Compound	Space group	System	Functional	Remark	Average volume per atom [Å3/atom]	experiment
NbSeBr<sub>2</sub>	C2, monoclinic	-	MACE-MPA-0+D3(BJ) (machine-learned potential)	doubtful: it relaxed to a cell whose proportions differ from the given one's by over 8%	26	-
Hf3Zr2N4	C2/m	-2.4% biaxial strain in the (001) plane	r2SCAN meta-GGA	-	13	-
bcc Ge	-	-	r2SCAN meta-GGA	-	19	Ge (Fd-3m): volume = 22.64 Å³/atom (298 K, diffraction)
Mg3Y4Sn	R-3m	-2.4% uniaxial strain along [11-20]	DFT (PBEsol)	-	26	-